Benchmark for NbReSi (P-62m)

Electron-phonon coupling
- calculated, linear response in PBEsol: 0.82
- experiment: 0.66 (hexagonal ZrNiAl-type, by McMillan's formula, heat capacity and Tc)

Lattice constant a
- calculated, PBEsol: 6.819 Å
- calculated, PBE: 6.866 Å
- calculated, r²SCAN: 6.831 Å
- experiment: 6.719 Å (hexagonal ZrNiAl-type, 300 K, powder XRD)

Lattice constant c
- calculated, r²SCAN: 3.31 Å
- calculated, PBEsol: 3.278 Å
- calculated, PBE: 3.316 Å
- experiment: 3.485 Å (hexagonal ZrNiAl-type, 300 K, powder XRD)

Debye temperature
- calculated, r²SCAN: 460 K
- experiment: 331 K (hexagonal ZrNiAl-type, calorimetric, heat capacity)